Computed values

DFT (PBE) gives Hf2SiN4 (I-42d) (-1.2% biaxial strain in the (001) plane) a conduction-band effective mass of 0.53 m₀.

DFT-LDA gives InGaCl2Br2 (C2/m) (-1% biaxial strain in the (100) plane) a computed Eg (direct) of 1.794 eV.

MACE-MPA-0 (machine-learned potential) predicts that Ge2ZrHfO6 (#25) has a mean atomic volume of 14 Å3/atom.

DFT (PBE) predicts that ordered Zr0.25Ti0.75Si (#36) (biaxially strained by -1.5% in the (100) plane) has a DOS within ~0.4 eV of EF of 0.384 states/eV per atom, a ΔE vs. the undeformed cell of 6.001 meV per atom and an avg. in-plane stress (+ = tension) of -4.271 GPa.

MACE-MPA-0 (machine-learned potential) gives CoZnO2 (R-3m) (started as C2/m) an E − E(P3m1) of 89.74 meV per atom.

BLYP gives ordered Hf0.5Zr0.5O2 (#115) (biaxially strained by +1.2% in the (001) plane) a ΔE vs. the undeformed cell of 5.084 meV per atom and an avg. in-plane stress (+ = tension) of 5.917 GPa.

HSE06 hybrid DFT gives ordered Zr0.5Ti0.5O2 (#12) a computed band gap of 4.3 eV. In experiments on Zr0.5Ti0.5O2 (alloy, Pbcn), the band gap is 3.65 eV (diffuse reflectance at room temperature).

PBE+D3 gives AlGaAsSb (#156) (cell parameters taken from GaAlPSb) a computed Eg (direct) of 0.499 eV.

PET-OMAD-S (machine-learned potential) predicts that ZrHfAl4C5 (#160) has an enthalpy of formation of -0.4 eV per atom.

DFT (PBEsol) gives Ga2S2Te (I41md) a mean atomic volume of 25 Å3/atom.

DFT (PBE) predicts that InScGaN3 (#44) has a computed band gap of 1.0 eV.

DFT (PBE) predicts that AuFeP (P-62m) has a DOS within ~0.2 eV of EF of 0.830 states/eV per atom, a spin polarization near the Fermi level of -34.44 % and a maximum spin magnetic moment on a single atom of 2.608 μB.

PBE+D3(BJ) predicts that Bi2Te3-type In2Te3 (R-3m) (on the lattice of Sb2Te3) has a DOS at EF of 0.289 states/eV per atom, an arithmetic mean of the Voigt and Reuss shear moduli of 12.36 GPa, a Hill Young's modulus EH of 31.68 GPa, an elastic stiffness coefficient c11 of 66.15 GPa, an elastic stiffness coefficient c12 of 22.83 GPa and an elastic stiffness coefficient c13 of 14.06 GPa.

DFT (PBEsol) gives ordered GeTe0.5Se0.5 (#160) (biaxially strained by -1% in the (0001) plane) a mean atomic volume of 24 Å3/atom.

PET-OMAD-S (machine-learned potential) predicts that Pb2GeSe3 (#164) ([0001]–[1-100] shear strain: +1.2%) has a ΔE vs. the undeformed cell of 0.528 meV per atom and a shear stress of 0.535 GPa.

DFT (PBEsol) gives Ti2WHfO8 (#47) a mean atomic volume of 11 Å3/atom.